{"compound": "BeSO4", "space_group": "I-4", "system": "+1% biaxial strain in the (001) plane", "method": "DFT (PBEsol)", "lattice parameter a [Å]": 4.573, "lattice parameter c [Å]": 6.893, "theoretical density [g/cm³]": 2.421, "average distance from each atom to its closest neighbor [Å]": 1.505, "distance from beryllium to the closest atom in its first coordination shell [Å]": 1.624, "longest Be–X distance (X = first-shell neighbor) [Å]": 1.624, "observed": "unstrained BeSO4 (I-4): a = 4.49, c = 6.9 Å (diffraction); unstrained BeSO4 (tetragonal, I-4): density = 2.443 g/cm³"}